Computed values

With DFT (PBEsol), we obtain for willemite-II Si$_3$N$_4$ (-3% isotropic strain within the (110) plane) a cell volume per atom of 9.2 A^3/atom. Experimentally, unstrained Si3N4 (P63/m) has a volume of 10.39 Å³/atom (200 K, diffraction).

With r2SCAN meta-GGA, we obtain for ordered PbS$_{0.5}$Te$_{0.5}$ (Pmm2, orthorhombic) (+1.5% isotropic strain within the (100) plane) a cell volume per atom of 32.6 A^3/atom.

With PET-OMAD-S (machine-learned potential), we obtain for Pt$_2$Ni$_6$GeSi$_7$ (Pm, monoclinic) a cell volume per atom of 12.8 A^3/atom.

Calculations on CoRuNi$_2$Ge$_4$ (Pm, monoclinic) with SevenNet-0 (machine-learned potential) (remark: doubtful: it relaxed to a cell whose proportions differ from the given one's by over 8%) yield a cell volume per atom of 13.9 A^3/atom.